MACE-MPA-0 (machine-learned potential) predicts that FeMn2Ni2Pt (P4mm) (remark: without LO-TO splitting) has a maximum zone-center phonon frequency (no LO-TO splitting) of 248 1/cm.
PET-OMat-S (machine-learned potential) gives CuCoSnSe4 (Imma) a lowest optical phonon frequency at Γ (imaginary shown as negative) of 55.20 1/cm.
PBEsol+DMFT gives IrMn2O4 (Imma) (Imma order with 46% unlike pairs) (remark: not the ground state) a calculated VBM–CBM gap of 1.55 eV.
r2SCAN meta-GGA predicts that Al5Ni3 (C2/m) (-3% biaxial strain in the (001) plane) has a density of states N(E) averaged over approximately EF ± 0.2 eV of 0.309 states/eV per atom, a ΔE vs. the undeformed cell of 14.44 meV atom⁻¹ and an average in-plane stress (σxx + σyy)/2 (tensile > 0) of -5.727 GPa.
SCAN predicts that Sn3S2Se4 (P3m1) has an orientationally averaged effective hole mass (harmonic average) of 0.634 m₀.
r2SCAN meta-GGA gives ordered Mg0.8Zn0.2S0.2Se0.8 (P1) (-3% uniaxial strain along [001], other dimensions held) an orientationally averaged effective hole mass (harmonic average) of 0.578 m₀, a ΔE vs. the undeformed cell of 6.379 meV atom⁻¹ and an applied uniaxial stress (σ > 0 for tension) of -2.728 GPa.
vdW-DF3-opt2 predicts that Ag5Pd5Sn2 (Pmm2) (Pmm2 order with 58% unlike pairs) (remark: doubtful: it includes the strain energy of another functional's geometry) has an energy measured from that of the Pmmm ordering with an unlike-pair fraction of 67% of 0.213 meV atom⁻¹.
DFT (PBEsol) predicts that Al2CCe2Ru2 (C2/m) (-1.5% uniaxial strain along [100], other dimensions held) has a mean nearest-neighbour distance of 2.269 Å, a shortest Al nearest-neighbour distance of 2.449 Å and a first-shell Al bond distance (max.) of 2.707 Å.
v2-sregTM gives CoGeMnRh (F-43m) (+2% uniaxial strain along [111], other dimensions held) a calculated VBM–CBM gap of 0.00 eV.
AM05 predicts that In7Mg (Fm-3m) (remark: doubtful) has a density of states N(E) averaged over approximately EF ± 0.2 eV of 0.326 states/eV per atom.
PET-OMAD-S (machine-learned potential) gives CdCs2Sb2Sr (P-4m2) (remark: without LO-TO splitting) a maximum zone-center phonon frequency (no LO-TO splitting) of 161 1/cm.
PET-OMat-S (machine-learned potential) gives WMg6 (Fm-3m) a heat of formation of 0.32 eV per atom.
r2SCAN meta-GGA gives Hf4InPd5 (P4/mmm) a mean atomic volume of 18.1 A^3/atom.
DFT (PBEsol) predicts that Co2Pt5Ru3Si5 (R3m) has a heat of formation of -0.02 eV per atom.
PET-OMat-S (machine-learned potential) predicts that Hf4InPt4Sb2Tl (I-4) has a bulk modulus B of 130 GPa.
DFT (PBEsol) predicts that AuCu2In8Ni (I4/mmm) has an elastic constant C44 of 37.34 GPa, a Voigt-Reuss-Hill Poisson ratio ν_VRH of 0.316, an isotropic aggregate VP of 3.743 km/s, a polycrystalline transverse sound velocity of 1.942 km/s and an elastic-constant Debye temperature TD of 235.4 K.
r2SCAN meta-GGA predicts that HfIr (P4/mmm) (on the lattice of NbIr) has a mean nearest-neighbour distance of 2.800 Å and an average of the 12 shortest interatomic distances from the Hf site of 2.821 Å.
r2SCAN meta-GGA gives CaLaPTe (R3m) (remark: without LO-TO splitting) a maximum zone-center phonon frequency (no LO-TO splitting) of 235 1/cm.
r2SCAN meta-GGA gives Cr7V (I4/mmm) (at 6 GPa) a lattice parameter a of 3.993 Å, a lattice parameter c of 11.32 Å, a crystallographic density Dx of 7.638 g/cm³ and a mean nearest-neighbour distance of 2.441 Å.
HSE06 hybrid DFT predicts that Hg2GeTe4 (I-4) (-3% biaxial strain in the (100) plane) has a calculated lowest direct bandgap of 0.709 eV, a ΔE vs. the undeformed cell of 7.584 meV atom⁻¹ and an average in-plane stress (σxx + σyy)/2 (tensile > 0) of -1.260 GPa. When unstrained Hg2GeTe4 (I-4) is measured, the band gap is 0.4 eV (polycrystal, Goldsmid-Sharp estimate from the measured Seebeck maximum).
DFT (PBEsol) predicts that LuNiZn4 (F-43m) has a bulk modulus B of 108 GPa.
DFT (PBEsol) gives Al5InSb6 (Pm) (+1% biaxial strain in the (001) plane, other dimensions held) an orientationally averaged effective hole mass (harmonic average) of 0.148 m₀, a ΔE vs. the undeformed cell of 2.437 meV atom⁻¹ and an average in-plane stress (σxx + σyy)/2 (tensile > 0) of 1.245 GPa.
r2SCAN meta-GGA gives Li2Se2AsPS2 (Pm) (remark: doubtful: it includes the strain energy of another functional's geometry) a heat of formation of -0.67 eV per atom.
DFT (PBEsol) gives CoSSe (Pmn21) (spins ferromagnetic) a heat of formation of -0.43 eV per atom.